formula; space group; system; method; elastic Debye temperature [K]; measured
In2GaSb3; C2/m; C2/m order; PET-MAD-S 1.6 (machine-learned potential); 206.0; -
Hf₂RuV; P4/mmm; lattice fixed to that of Hf₂TaRu; r2SCAN; 308.1; -
Ba₃Ga₂Ge₂; Immm; -; HISS; 233.4; -
Bi₂CaMgRb₂; P4̄m2; -; PBEsol; 146.3; -
AGS; P4̄m2; -; PBEsol; 261.5; AgGaS2 (I-42d): Debye temperature = 255 K
CsHgLiTe₂; I4̄m2; -; r2SCAN; 142.9; -
NiAs-type PtSb; P6₃/mmc; -; PBEsol; 203.2; -
AlAs₂Ga₂P; Imm2; -; PET-MAD-S 1.6 (machine-learned potential); 369.0; -
Ag₇Pt; C2/m; -; r2SCAN; 223.6; -
Ni₂Pd₃RuSi₃; Amm2; -; HSE06; 365.2; -
KO₄Se; P1̄; -; PBEsol; 221.6; -
Hg₄La₃Pd₄; Immm; -; PBEsol; 158.7; -
B₃Ga₃P₂Sb₄; Cm; -; PET-OMAD-S (machine-learned potential); 375.1; -
cadmium aluminum oxide; Imma; lattice fixed to that of CdFe₂O₄; r2SCAN; 581.2; -
Cd2GeSe4; I-4; -; MACE-MPA-0 (machine-learned potential); 182.3; -
CoPtSi₂Zr₂; C2/m; -; HISS; 506.1; -
InGa3Al3As7; R3m; -; r2SCAN; 348.6; -
C₅Sn₄; C2/m; -; PBEsol; 383.3; -
TaAu3; Pmmn; on the lattice of ZrAu3; r2SCAN; 206.6; -
Cs2AuBi; Cmcm; -; r2SCAN; 76.63; -
AsB₇N₃P₃; Imm2; -; PET-OMAD-S (machine-learned potential); 1090; -
Ba₅OSb₂Se; P4/mmm; -; PBEsol; 202.2; -
CoCuSe₄Sn; Imma; -; PBEsol; 285.4; -
ClO₄Sb₂Y; P4/mmm; -; PBEsol; 375.5; -